Computed values

Q: What does r2SCAN give for Sr4V4O11 (No. 5)?
A: The mass density is 4.93 g/cm^3, the energy relative to competing phases is -1 meV/atom and the cohesive energy of the solid is 5.97 eV atom⁻¹.

Q: What does r2SCAN give for SrRu2Ge2 (No. 139)?
A: The E_form is -0.55 eV atom⁻¹.

Q: What does r2SCAN's bands fitted to HSE06's (with spin-orbit coupling) give for ordered MoTe0.5Se1.5 (No. 156)?
A: The SOC-included HSE06 gap of the input bands is 1.05 eV.

Task: estimate the Boltzmann equation in r2SCAN result for NaInS2 (R-3m).
Answer: off-diagonal share of the lattice thermal conductivity at 300 K from r2SCAN Boltzmann transport 5.89 %, κL anisotropy (max/min) at 300 K from the r²SCAN phonon BTE 1.78, smallest principal value of the lattice thermal conductivity tensor at 300 K from the Boltzmann transport equation with r²SCAN 1.90 W/m·K, average relative linewidth ⟨Γ/ω⟩ at 300 K from the r2SCAN phonon Boltzmann equation 3.70 % and average lattice thermal conductivity at 300 K (r2SCAN) 2.88 W/m·K

Task: estimate the r2SCAN result for the zircon-type lutetium vanadate (100) surface.
Answer: E_surf 0.68 J/m^2

In the lab, Ga (Cmce) shows a work function of 4.2 eV.
Q: What does PBEsol give for the elemental gallium (331) surface (No. 225)?
A: The work function Φ is 4.14 eV.

Q: What does r2SCAN+rVV10 give for Ca3Te2S (C2/c)?
A: The lattice thermal conductivity along the most conductive direction at 300 K (BTE, r2SCAN) is 2.48 W/m·K.

Q: What does r2SCAN+DMFT at 600 K with a fixed double counting give for YMn2PN (No. 63)?
A: The relative change in resistivity for a tenfold reduction in the assumed scattering rate is 5 % and the DMFT electronic thermal conductivity κe at 600 K is 7.54 W/m·K.

Q: What does r2SCAN give for CuVF6 (No. 2)?
A: The maximum local magnetic moment is 0.75 μ_B, the Js is 0.00 T and the min(E_non-FM) − EFM is -38 meV per magnetic atom.

Experimentally, ZrSi (Pnma) has a resistivity of 49.4 μΩ cm (B27).
Task: estimate the phonons alone in r2SCAN, at 300 K result for alpha-ZrSi (Pnma).
Answer: electron mean free path λ at 300 K (r2SCAN, with any SOC correction) 16.7 nm and electron-phonon resistivity ρe-ph at T = 300 K 19.82 uOhm cm

Q: What does r2SCAN give for CdBeSe2 (No. 33)?
A: The mass density is 5.22 g/cm^3, the energy relative to competing phases is 26 meV/atom and the cohesive energy of the solid is 3.31 eV atom⁻¹.

Q: What does r2SCAN give for lithium zirconium nitride (No. 164)?
A: The εs is 36.1.

Task: estimate the r2SCAN result for ScHf (No. 164) (treated as non-magnetic).
Answer: calculated electronic band gap 0.00 eV

Q: What does HSE06 give for InAlSeS2 (Cmc21)?
A: The calculated minimum direct energy gap is 2.67 eV and the calculated band gap including spin-orbit coupling is 2.54 eV.

Task: estimate the r2SCAN+rVV10 result for PtSiSb (No. 61).
Answer: mass density 9.88 g/cm^3, energy relative to competing phases -24 meV/atom and cohesive energy of the solid 5.10 eV atom⁻¹

Q: What does AMSET (r2SCAN's bands fitted to HSE06's, with spin-orbit coupling) give for Ag2GaAlO4 (No. 164) (temperature: 300, bands: hse06, carriers: holes, doping: 19)?
A: The AMSET thermopower at 300 K for 10¹⁹ cm⁻³ hole doping is 542 μV/K, the AMSET power factor S²σ at optimal hole doping at 300 K is 71.6 μW/(cm K²), the maximum p-type power factor along the best axis at 300 K from AMSET is 86.8 μW/(cm K²), the p-type power factor anisotropy at 300 K (AMSET, best-axis peak over worst-axis value at the same doping) is 2.1 and the peak p-type ZT at 300 K with an assumed lattice thermal conductivity is 1.04.